When Hf2TaZrS8 [P3m1] is calculated with r2SCAN (remark: doubtful: it includes the strain energy of another functional's geometry), the energy of formation is -1.64 eV per atom.
We ran r2SCAN on Co2AgCu [I-4m2] and found that its energy of formation is 0.21 eV per atom.
When Na2ScCoO4 [P2/m] is calculated with PBEsol, the energy of formation is -2.09 eV per atom.
We ran GAM on RhPt7 [Fm-3m] and found that its energy of formation is 0.01 eV per atom.
When Ti5Fe4Au [P4/mmm] is calculated with AM05, the energy of formation is -0.45 eV per atom.
When SrGa2As2 [R-3m] is calculated with LDA, the energy of formation is -0.71 eV per atom.
We ran PBEsol on KAlHf2O6 [Amm2] and found that its energy of formation is -2.93 eV per atom.
When TiZnAu [I4mm] is calculated with LDA (remark: doubtful: it includes the strain energy of another functional's geometry), the energy of formation is -0.30 eV per atom.
We ran PET-OMAD-S (machine-learned potential) on InAl7N2As6 [Pmm2] and found that its energy of formation is -0.36 eV per atom.
We ran r2SCAN on YbGa2P2 [P-3m1] and found that its energy of formation is -0.58 eV per atom.
We ran LDA on YGe2 [Cmcm] (remark: doubtful: it includes the strain energy of another functional's geometry) and found that its energy of formation is -0.70 eV per atom.
We ran AM05 on K2ReF6 [P-3m1] (remark: doubtful: it includes the strain energy of another functional's geometry) and found that its energy of formation is -2.54 eV per atom.
When V4Co4SiGe3 [P-43m] is calculated with PET-OMat-S (machine-learned potential), the energy of formation is -0.42 eV per atom.
In experiments on NbOBr3 (phase not stated), the formation enthalpy is -178.6 kcal/mol (298 K). When NbOBr3 [Aem2] is calculated with rev-vdW-DF2, the energy of formation is -1.59 eV per atom.
Measurements on ScCo2 (Fd-3m) find a formation enthalpy of -97.5 kJ/mol (give or take 0.022, by direct synthesis calorimetry). When ScCo2 [Fd-3m] (FM) is calculated with LDA (remark: doubtful: it includes the strain energy of another functional's geometry), the energy of formation is -0.39 eV per atom.
We ran r2SCAN on AgRbK2Cl4 [P2/m] and found that its energy of formation is -1.77 eV per atom.
When CsTlLi2Br4 [I-42m] is calculated with HSE06, the energy of formation is -1.51 eV per atom.
When Cr3Pt4 [I4/mmm] is calculated with r2SCAN, the energy of formation is 0.00 eV per atom.
We ran MACE-MPA-0 (machine-learned potential) on pyrochlore Pb2Ta2O7 [Fd-3m] and found that its energy of formation is -2.43 eV per atom.
We ran PBEsol on Hf2Ta3Si4 [P2_1/c] and found that its energy of formation is -0.83 eV per atom.
We ran rev-vdW-DF2 on Sn8TeS7 [Cm] and found that its energy of formation is -0.54 eV per atom.
When Pt2CuAl4 [R-3m] is calculated with PBEsol, the energy of formation is -0.78 eV per atom.
We ran PBEsol on La3Cd2Sn4 [C2/m] and found that its energy of formation is -0.62 eV per atom.
We ran revTPSS on Ba5P2OSe [P4/mmm] (remark: doubtful: it includes the strain energy of another functional's geometry) and found that its energy of formation is -1.61 eV per atom.
We ran r2SCAN on Cs2Tl3I2Br3 [C2/m] and found that its energy of formation is -1.38 eV per atom.
When Ti3W3Al2C4 [P3m1] is calculated with WC (remark: doubtful: it includes the strain energy of another functional's geometry), the energy of formation is -0.55 eV per atom.
We ran RPA@r²SCAN on LiTiRhGe [F-43m] (remark: doubtful: it includes the strain energy of another functional's geometry) and found that its energy of formation is -0.73 eV per atom.
When TaCu5Au4 [C2/m] is calculated with r2SCAN, the energy of formation is -0.01 eV per atom.
We ran LDA on CuMn2InTe4 [I-42m] (remark: doubtful: it includes the strain energy of another functional's geometry) and found that its energy of formation is -0.05 eV per atom.
We ran r2SCAN on NbRu [P4/nmm] and found that its energy of formation is -0.13 eV per atom.
We ran vdW-DF2 on Co2NbGe2 [I4/mmm] and found that its energy of formation is 0.05 eV per atom.
We ran PBEsol on FeGa2Al6 [P-62m] and found that its energy of formation is -0.14 eV per atom.